{"formula": "orthorhombic Sb2O3 (antimony trioxide)", "sg": "Cmcm", "xc": "r²SCAN", "volume [Å³/atom]": 20.4, "lab value": "Sb2O3 (Fd-3m): volume 17.10 Å³/atom (diffraction)"}
{"formula": "FeAl(PO4)2", "sg": "C2", "xc": "r2SCAN+U", "bulk modulus [GPa]": 11}
{"formula": "monoclinic MnGd15O24", "sg": "C2", "xc": "r²SCAN", "remark": "the magnetic order is undecided", "net moment [μB/atom]": 0.42}
{"formula": "rhombohedral Bi12Ca2Se21", "sg": "R-3", "xc": "r2SCAN+rVV10", "volume [Å³/atom]": 28.6}
{"formula": "trigonal Sb7Te", "sg": "P3m1", "xc": "r2SCAN+rVV10", "density [g/cm³]": 6.66, "energy above competing phases [meV/atom]": 97, "cohesive energy [eV/atom]": 2.69, "states at Fermi level [per eV per atom]": 0.59}
{"formula": "AgCdInSe3", "sg": "Cm", "xc": "r²SCAN", "electronic permittivity by r2SCAN": 8.32}
{"formula": "rhombohedral Cd(OH)F (cadmium hydroxyfluoride)", "sg": "R3m", "xc": "the RPA on parting layers (on PBEsol's orbitals, with r2SCAN+D4's spacing and relaxation)", "exfoliation energy by the RPA [meV/Å²]": 39.9}
{"formula": "Ba2CaH6", "sg": "Cmce", "xc": "r²SCAN", "net moment [μB/atom]": 0.00}